Simulation summary

DFT-PBE predicts that Bi2TiAlO6 in Fm-3m (at 6 GPa) (remark: doubtful) has a near-Fermi-level density of states (DOS, window half-width ≈ 0.2 eV) of 0.343 states/eV per atom.

DFT-r2SCAN gives rhombohedral AlCuO₆Sn₂ in R3, no. 146 (remark: doubtful: it includes the strain energy of another functional's geometry) an E_f of -1.8 eV/atom.

DFT-PBEsol predicts that monoclinic GeHfIn₂O₇ in Cm, no. 8 (on the lattice of In2HfSiO7) has a calculated E_g of 2.6 eV.

rVV10 predicts that Y2Ge2Te5 in P3m1 (P3m1 order with 36% unlike pairs) has a mean atomic volume of 32 Å³ per atom.

WC predicts that TiMoN2 in P3m1 has a near-Fermi-level density of states (DOS, window half-width ≈ 0.2 eV) of 0.559 states/eV per atom and a maximum spin magnetic moment on a single atom of 0.001 Bohr magnetons.

DFT (LDA) predicts that gamma-ZrH in P42/mmc (at 3 GPa) (remark: without LO-TO splitting) has a highest-frequency Γ mode without LO–TO splitting of 1415 cm⁻¹.

DFT-PBEsol predicts that trigonal HfN₂W in P-3m1, no. 164 has a near-Fermi-level density of states (DOS, window half-width ≈ 0.2 eV) of 0.217 states/eV per atom and a ⟨v_F⟩ of 4.246 10⁵ m/s.

DFT-PBE gives monoclinic Mo₇W in P2/m, no. 10 (+0.8% biaxial strain in the (100) plane) a longest Mo bond length in the first coordination shell of 2.763 angstrom and a lattice strain Δd/d_0 of the (100) planes of -0.733 %.

DFT-PBE predicts that rhombohedral CoNiSi₄ in R-3m, no. 166 has an E_f of -0.4 eV/atom.

DFT-r2SCAN predicts that monoclinic BaO₅Ti₂ in C2/m, no. 12 (+3% biaxial strain in the (001) plane) has a hole effective mass m_h* harmonically averaged over directions of 2.686 m_0.

DFT-PBE gives a sheet of WO2 an average two-dimensional elastic modulus E_2D of 239.4 N/m.

PET-OMAD-S (machine-learned potential) predicts that Ga2AlBAs4 in P3m1 (remark: without LO-TO splitting) has a highest-frequency Γ mode without LO–TO splitting of 596 cm⁻¹.

DFT-r2SCAN predicts that a sheet of BiSbTe₃ (+3% biaxial strain in its plane) has a strain energy of 13.55 meV per atom and a mean in-plane 2D stress (positive = tensile) of 2.091 N/m.

HSE06@PBE predicts that a sheet of Se₃TeW₂ has a calculated minimum vertical band gap of 2.039 eV.

DFT-PBEsol gives FeCo2Sn3 in Cmmm a longest Fe bond length in the first coordination shell of 2.626 angstrom.

rev-vdW-DF2 gives trigonal PtS₂Se₂Sn in P-3m1, no. 164 a mean atomic volume of 22 Å³ per atom.

WC gives a sheet of GeIn₂Te₄ (remark: doubtful) a near-Fermi-level density of states (DOS, window half-width ≈ 0.2 eV) of 0.204 states/eV per atom.

SevenNet-0 (machine-learned potential) gives alpha-N₄Si₃ (-0.75% biaxial strain in the (0001) plane) a strain energy of 1.598 meV per atom and a mean in-plane normal stress in the tension-positive convention of -3.339 GPa.

HSE06@PBE predicts that beta-NaS in P63/mmc (+1% biaxial strain in the (0001) plane) has a calculated E_g of 2.4 eV.

DFT-PBE predicts that tetragonal NbO₄Ti in P-4m2, no. 115 has a mean atomic volume of 11 Å³ per atom.

DFT-PBEsol gives orthorhombic GeSi₇ in Amm2, no. 38 (at 3 GPa) (remark: without LO-TO splitting) a highest-frequency Γ mode without LO–TO splitting of 517 cm⁻¹.

SevenNet-l3i5 (machine-learned potential) gives Th2Ag in I4/mcm a softest optical mode frequency at q = 0 (negative if unstable) of 38.97 cm⁻¹.

AM05 gives rhombohedral GaInO₃ in R3c, no. 161 (-3% biaxial strain in the (0001) plane) a mean atomic volume of 11 Å³ per atom. Measurements on unstrained GaInO3 (P63/mmc) find a volume of 11.42 Å³/atom (diffraction).

SevenNet-l3i5+D3(BJ) (machine-learned potential) predicts that monoclinic GaIn₃N₄ in Cm, no. 8 (-1.2% biaxial strain in the (100) plane) has a strain energy of 3.595 meV per atom and a mean in-plane normal stress in the tension-positive convention of -3.338 GPa.

DFT-PBE gives trigonal CN₃Ti₃W in P3m1, no. 156 (+1% uniaxial strain along [11-20]) a ⟨ε_⊥⟩ of -0.191 %.

DFT-PBEsol gives zinc-blende GeSi (-2.25% biaxial strain in the (001) plane, other dimensions held) (remark: without LO-TO splitting) a highest-frequency Γ mode without LO–TO splitting of 431 cm⁻¹. Experimentally, Si0.5Ge0.5 (diamond-type random alloy, Fd-3m) has a highest zone-centre phonon of 490 cm⁻¹ (film, 300 K, Raman scattering).

PET-MAD-S 1.6 (machine-learned potential) gives monoclinic Ge₂MgSb₄Sn in Cm, no. 8 a softest optical mode frequency at q = 0 (negative if unstable) of -81.34 cm⁻¹.

r²SCAN+rVV10 predicts that HfMoSi in F-43m (on the lattice of HfCoSi) has a calculated E_g of 0.0 eV.

PET-OMAD-S (machine-learned potential) gives rhombohedral InLiO₂ in R-3m, no. 166 (+0.75% uniaxial strain along [0001]) a strain energy of 0.243 meV per atom and a stress along the uniaxial loading direction (positive for tension) of 0.946 GPa.

DFT-PBEsol gives TaRuNiAl in P4mm a Debye temperature from elastic constants of 328.8 K.

DFT-PBEsol gives hexagonal AlC₆Ta₈Ti in P-6m2, no. 187 (-1.2% biaxial strain in the (0001) plane) a mean atomic volume of 13 Å³ per atom.

DFT-r2SCAN gives monoclinic BaBiO₃ in C2/m, no. 12 (+1.5% biaxial strain in the (001) plane) a longest Bi bond length in the first coordination shell of 2.319 angstrom and a lattice strain Δd/d_0 of the (001) planes of -1.363 %.